Simulation summary

PBEsol run on ordered In0.5Al0.5 [R-3m], external pressure of 4 GPa finished: calculated band gap = 0.00 eV
rigid-ion Morse (force field) run on Zn2MgO3 [P6_3mc], biaxially strained by +3% in the (10-10) plane, cell otherwise fixed finished: strain energy Es = 17.91 meV per atom, mean biaxial stress (tension positive) = 7.628 GPa
PBEsol run on SnGe7 [Cm] finished: volume per atom = 24.2 Å^3/atom
PBE+D3(BJ) run on ordered HgSe0.5Te0.5 [P-4m2] finished: volume per atom = 32.3 Å^3/atom
PBE run on V2S2SeTe [P3m1], at the lattice parameters of Mo2S2SeTe finished: mean density of states in a window of roughly ±0.4 eV centred on EF = 0.515 states/eV per atom, spin polarisation near the Fermi level = -28.75 %, highest spin magnetic moment among all atomic sites = 1.159 μ_B
PBE run on In2YN3 [Immm], at the lattice parameters of YSc2N3 finished: calculated lowest direct bandgap = 0.859 eV
PBE run on TiZnCO [R3m], biaxially strained by +1.5% in the (10-10) plane finished: (10-10) out-of-plane strain = -1.334 %
PET-MAD-S 1.6 (machine-learned potential) run on B1 HfC finished: isotropic aggregate VP = 5.998 km s⁻¹, transverse sound velocity vt of the polycrystalline aggregate = 3.735 km s⁻¹, θD from the mean sound velocity = 528.0 K [measured: Debye temperature = 549 K (NaCl type, calorimetric)]
r2SCAN run on CdPb3Te4 [Imma] finished: formation energy from the elements = -0.47 eV atom⁻¹
r2SCAN run on Mg3As2 [Pn-3m], biaxially strained by +0.8% in the (001) plane finished: ρ = 3.125 g/cm³, mean nearest-neighbour distance = 2.679 Å, shortest As nearest-neighbour distance = 2.679 Å, longest As bond length in the first coordination shell = 2.679 Å, (001) out-of-plane strain = -0.480 % [measured: unstrained Mg3As2 (phase not stated): density = 3.148 g/cm³ (298 K)]
PBE0@PBE run on ferroelectric TaLiO3, -1% [11-20] uniaxial strain finished: calculated band gap = 6.31 eV [measured: unstrained TaLiO3 (R3c): band gap = 4.7 eV]
PBEsol run on VTi3O8 [C2/m], [010] axis strained by +3%, remaining dimensions unchanged finished: mean nearest-neighbour distance = 1.944 Å, shortest Ti nearest-neighbour distance = 1.953 Å, longest Ti bond length in the first coordination shell = 1.985 Å
r2SCAN run on HfSiO4 [P-3m1] finished: formation energy from the elements = -3.14 eV atom⁻¹ [measured: HfSiO4 (I41/amd): formation enthalpy = -2050 kJ/mol, or -3.542 eV/atom (powder, 298 K, drop solution calorimetry)]
PBE run on PbCl2-type BaCl2 finished: ρ = 3.787 g/cm³, mean nearest-neighbour distance = 3.136 Å, unit cell dimension a = 7.966 Å, unit-cell edge length b = 4.815 Å, unit-cell edge length c = 9.523 Å, mean distance between the Cl site and its first-shell neighbors = 3.173 Å [measured: density = 3.86 g/cm³ (orthorhombic, 298 K), a = 7.865, b = 4.731, c = 9.421 Å (quoted from Brackett et al., on the paper's own axes)]
PET-MAD-S 1.6 (machine-learned potential) run on Sc5GaN6 [Amm2] finished: lowest zone-center optical phonon frequency (negative if imaginary) = -50.21 cm-1
r2SCAN+rVV10 run on MoSSe [P-6m2] (remark: doubtful: it includes the strain energy of another functional's geometry) finished: formation energy from the elements = -0.88 eV atom⁻¹
LDA run on Tl2Al2SO3 [R-3m] finished: hole eff. mass (directional harmonic avg.) = 0.840 m₀
PBE run on TiAl3-type InPd3 [I4/mmm], initially I4/mmm, polymorph 2 (remark: doubtful: it includes the strain energy of another functional's geometry) finished: total energy with respect to the I4/mmm structure (form 1) = 7.110 meV per atom
MEAM (force field) run on rock-salt NbC [Fm-3m], -2.4% biaxial strain in the (001) plane finished: strain energy Es = 27.31 meV per atom, mean biaxial stress (tension positive) = -16.16 GPa
LDA run on In2Ag [R3m], external pressure of 1 GPa finished: volume per atom = 20.9 Å^3/atom [measured: In2Ag (I4/mcm) at ambient pressure: volume = 22.17 Å³/atom (diffraction)]
PBE run on Co3Rh [Cmmm], under +4.5% shear between [001] and [010] finished: magnetic moment = 1.45 μB/atom
HSE06 run on α-YbH2, [100] axis strained by +2%, remaining dimensions unchanged (remark: 4f levels left out) finished: calculated band gap = 3.98 eV
r2SCAN run on hexagonal La2O2S finished: calculated band gap = 3.39 eV
PBEsol run on TiTaAl2 [Pmmm], at 3 GPa finished: longest Al bond length in the first coordination shell = 2.829 Å, volume change = -1.988 %
PBEsol run on PtSnS2Te2 [P2/m], biaxially strained by -1.5% in the (001) plane finished: mean density of states in a window of roughly ±0.2 eV centred on EF = 0.267 states/eV per atom, strain energy Es = 2.871 meV per atom, mean biaxial stress (tension positive) = -1.134 GPa
SevenNet-0 (machine-learned potential) run on Hf2MgO5 [Cmcm], -0.8% [010] uniaxial strain finished: strain energy Es = 0.506 meV per atom, uniaxial normal stress (compression negative) = -1.493 GPa
r2SCAN run on W3GeO8 [Pmmm] finished: formation energy from the elements = -1.90 eV atom⁻¹
LDA run on MgCd4O5 [R3m] finished: G_Hill = 18.36 GPa, Young's modulus (Voigt–Reuss–Hill average) = 52.37 GPa, stiffness matrix element C11 = 146.4 GPa, stiffness matrix element C12 = 97.76 GPa, stiffness matrix element C13 = 98.85 GPa, stiffness matrix element C33 = 189.4 GPa
r2SCAN run on Ga5InN6 [P3m1], +1% biaxial strain in the (0001) plane finished: calculated lowest direct bandgap = 1.202 eV
GFN1-xTB (tight binding) run on bcc Sn [Im-3m] finished: volume per atom = 19.6 Å^3/atom [measured: Sn (I41/amd): volume = 27.05 Å³/atom (diffraction)]
PBEsol run on B5Sb3As2 [Imm2] finished: volume per atom = 16.1 Å^3/atom
PBEsol run on Fe5B2Si [I4/mcm] finished: magnetic moment = 1.09 μB/atom [measured: saturation moment per atom = 1.169 μB (tetragonal Cr5B3-type, powder, 10 K, M(H) magnetisation)]